{"compound": "Sn₃C₂Ge", "space_group": "#119", "method": "DFT-PBEsol", "density of states within about 0.2 eV of the Fermi level [states/eV per atom]": 0.134}
{"compound": "MnTe", "space_group": "#194", "method": "DFT-PBEsol", "remark": "doubtful", "density of states within about 0.2 eV of the Fermi level [states/eV per atom]": 0.354}
{"compound": "GaIn₂N₃", "space_group": "#164", "method": "DFT-PBE", "density [g/cm³]": 7.908, "mean distance to the nearest neighbour [Å]": 2.263, "lattice constant a [Å]": 3.229, "lattice constant c [Å]": 7.937, "mean distance from the Ga site to its 6 nearest neighbours [Å]": 2.205}
{"compound": "AlN", "space_group": "#225", "system": "-4.5% (110) biaxial strain", "method": "GW (G₀W₀@PBE)", "computed band gap [eV]": 5.08, "experimental value": "unstrained AlN (P63mc): band gap 6.0 eV (direct)"}
{"compound": "Ti₂Ni₂AlSb", "space_group": "#160", "method": "DFT (LDA)", "mean electron effective mass [electron masses]": 0.89}
{"compound": "Fe₇Co₅Ni₂", "space_group": "#10", "system": "+1% strain applied along the [001] axis", "method": "MACE-MPA-0 (machine-learned potential)", "energy relative to the unstrained cell [meV/atom]": 0.451, "uniaxial stress, positive in tension [GPa]": 1.206}
{"compound": "Ti₂IrNiSi₂", "space_group": "#31", "method": "DFT (r2SCAN)", "density of states within about 0.4 eV of the Fermi level [states/eV per atom]": 0.602}
{"compound": "Ti₃PdSi₄", "space_group": "#6", "system": "-2% (001) biaxial strain", "method": "DFT (r2SCAN)", "remark": "doubtful: the cell may not be fully relaxed", "lattice constant c [Å]": 6.747, "shortest distance from Pd to its first shell of neighbours [Å]": 2.421, "longest distance from Pd to its first shell of neighbours [Å]": 2.969, "strain normal to the (001) plane [%]": 3.049}
{"compound": "Ti₂ZrN₃", "space_group": "#10", "method": "DFT-PBE", "density of states within about 0.4 eV of the Fermi level [states/eV per atom]": 0.420}
{"compound": "BiNbSe₄", "space_group": "#10", "system": "+4.5% (100) biaxial strain", "method": "PBE+D3(BJ)", "volume [Å³ per atom]": 26.3}
{"compound": "GaB₂N₃", "space_group": "#187", "method": "HSEsol", "computed band gap [eV]": 0.00}
{"compound": "Y₂CdS₄ thiospinel", "method": "optB88-vdW", "volume [Å³ per atom]": 25.6}
{"compound": "Gd₃AlC", "space_group": "#221", "system": "+1% (001) biaxial strain, out-of-plane dimension fixed", "method": "DFT-PBE", "net magnetic moment [μB per atom]": 4.25}
{"compound": "Ti₃Nb₃C₄", "space_group": "#164", "system": "under an applied pressure of 5 GPa", "method": "MACE-MPA-0 (machine-learned potential)", "volume [Å³ per atom]": 12.7}
{"compound": "LiTl3Ga3Bi", "space_group": "P4mm", "system": "+1.2% shear strain between [110] and [001]", "method": "DFT-PBEsol", "mean distance to the nearest neighbour [Å]": 2.938, "shortest distance from Bi to its first shell of neighbours [Å]": 3.016, "longest distance from Bi to its first shell of neighbours [Å]": 3.697}
{"compound": "LuGa2AlO6", "space_group": "Cm", "system": "+3% biaxial strain in the (001) plane, other dimensions held", "method": "HSE06@PBE", "computed band gap [eV]": 3.82}
{"compound": "Sn₂VSe₆", "system": "2D form", "method": "DFT-PBEsol", "density of states within about 0.2 eV of the Fermi level [states/eV per atom]": 0.501, "spin polarisation near the Fermi level [%]": 51.91, "largest spin moment on one atom [μB]": 1.011}
{"compound": "tetragonal BaTiO3", "space_group": "P4mm", "system": "+1% biaxial strain in the (110) plane", "method": "DFT-PBEsol", "computed smallest direct gap [eV]": 2.168, "experimental value": "unstrained BaTiO3 (tetragonal, P4mm): smallest direct gap 3.13 eV (single crystal, 298 K, from k^2 extrapolation, optical absorption edge)"}
{"compound": "Hf₃Si₃N₈", "space_group": "#166", "method": "PET-OMat-S+D3(BJ) (machine-learned potential)", "remark": "without LO-TO splitting", "highest zone-center phonon frequency [cm⁻¹]": 898}
{"compound": "YGaAl₂N₄", "space_group": "#156", "method": "PET-MAD-S 1.6 (machine-learned potential)", "volume [Å³ per atom]": 12.4}
{"compound": "Mo₂S₃Te", "space_group": "#44", "method": "PBE+D3(BJ)", "mean electron effective mass [electron masses]": 0.64}
{"compound": "ScTaO4", "space_group": "I-4m2", "system": "+1.5% uniaxial strain along [100]", "method": "AM05", "volume [Å³ per atom]": 13.2}
{"compound": "matlockite-type BaFI", "space_group": "P4/nmm", "method": "DFT-PBEsol", "density [g/cm³]": 5.651, "mean distance to the nearest neighbour [Å]": 2.957, "lattice constant a [Å]": 4.596, "lattice constant c [Å]": 7.881, "mean distance from the I site to its 9 nearest neighbours [Å]": 3.593, "experimental value": "a = 4.66 Å (PbFCl type); BaFI (P4/nmm): density 5.45 g/cm³ (Eu-doped)"}
{"compound": "wurtzite HgS", "space_group": "#186", "method": "DFT-PBEsol", "remark": "without LO-TO splitting", "highest zone-center phonon frequency [cm⁻¹]": 284, "experimental value": "HgS (P3121): highest zone-centre phonon 342 cm⁻¹ (Raman and infrared spectroscopy)"}
{"compound": "Cd₂Sn₂S₃Te", "space_group": "#156", "method": "DFT-PBEsol", "density [g/cm³]": 4.953, "mean distance to the nearest neighbour [Å]": 2.651, "lattice constant a [Å]": 4.694, "lattice constant c [Å]": 12.05, "mean distance from the Sn site to its 4 nearest neighbours [Å]": 2.724}
{"compound": "Na₂TaNbO₆", "space_group": "#123", "method": "HSE06@PBE", "computed smallest direct gap [eV]": 3.889}
{"compound": "Ni", "method": "DFT-PBE", "elastic constant C12 [GPa]": 155.1, "elastic constant C44 [GPa]": 129.0, "largest spin moment on one atom [μB]": 0.642, "Poisson's ratio (Hill average)": 0.292, "longitudinal speed of sound in a polycrystal [km/s]": 5.999, "transverse speed of sound in a polycrystal [km/s]": 3.249, "experimental value": "C12 154.9 GPa (single crystal, 300 K), C44 124 GPa (298 K), ordered moment 0.6 μB (fcc, for Ni, 0 K, neutron diffraction), Poisson's ratio 0.31 (fcc), longitudinal speed of sound 5630 m/s (from measured elastic properties), transverse speed of sound 3000 m/s (298 K)"}
{"compound": "cubic SrZrO₃", "space_group": "#221", "method": "LAK", "remark": "doubtful", "hole mass (harmonic mean over directions) [m_e]": 1.928}
{"compound": "WMo₄C₅", "space_group": "#38", "system": "-0.8% (001) biaxial strain", "method": "MACE-MPA-0 (machine-learned potential)", "volume [Å³ per atom]": 10.2}
{"compound": "GeSn₃", "space_group": "#10", "method": "optB88-vdW", "volume [Å³ per atom]": 33.4}
{"compound": "KHgSb", "space_group": "#194", "method": "PET-MAD-S 1.6+D3(BJ) (machine-learned potential)", "formation energy [eV per atom]": -0.46}
{"compound": "Ge₃Si", "space_group": "#160", "system": "-1.5% (0001) biaxial strain", "method": "GFN1-xTB (tight binding)", "energy relative to the unstrained cell [meV/atom]": 5.136, "mean in-plane stress, positive in tension [GPa]": -2.349}